First-principles data

Crystal	Space group	System	Method	Result	experimental value
C2H3N	P21/c	at 1.5 GPa	r2SCAN+D4	volume 8.9 Å³ per atom	C2H3N (P21/c) at ambient pressure: volume = 9.72 Å³/atom (293 K, diffraction)
V4SSe6Te	Cm	-	r2SCAN+D3(BJ)	density of states within about 0.4 eV of the Fermi level 0.275 states/eV per atom; spin polarisation near the Fermi level -9.27 %; largest spin moment on one atom 1.143 μB	-
Nb3Te2	I4/mmm	-0.75% uniaxial strain along [110]	rev-vdW-DF2	density of states within about 0.2 eV of the Fermi level 0.489 states/eV per atom; energy relative to the unstrained cell 0.829 meV/atom; uniaxial stress, positive in tension -1.487 GPa	-
C32H34N2O2S2	P-1	-	PET-OMat-S+D3(BJ) (machine-learned potential)	lowest optical phonon at the zone centre (negative if imaginary) 36.64 cm⁻¹	-
TiPdNi2Ge2	P4mm	-	DFT-PBEsol	elastic constant C13 149.0 GPa; elastic constant C33 265.8 GPa; elastic constant C44 33.78 GPa; largest spin moment on one atom 0.056 μB; Poisson's ratio (Hill average) 0.386; longitudinal speed of sound in a polycrystal 5.146 km/s	-
tetragonal SrCaSn2O6	P4/mmm, tetragonal	-	DFT (r2SCAN)	calculated smallest direct gap 3.293 eV	-
rhombohedral AuTePSe	R3m, rhombohedral	-	SCAN+rVV10	volume 25.7 Å³ per atom	-
Ti3InN	Pm-3m	+1.2% biaxial strain in the (111) plane	mBEEF	volume 14.6 Å³ per atom	-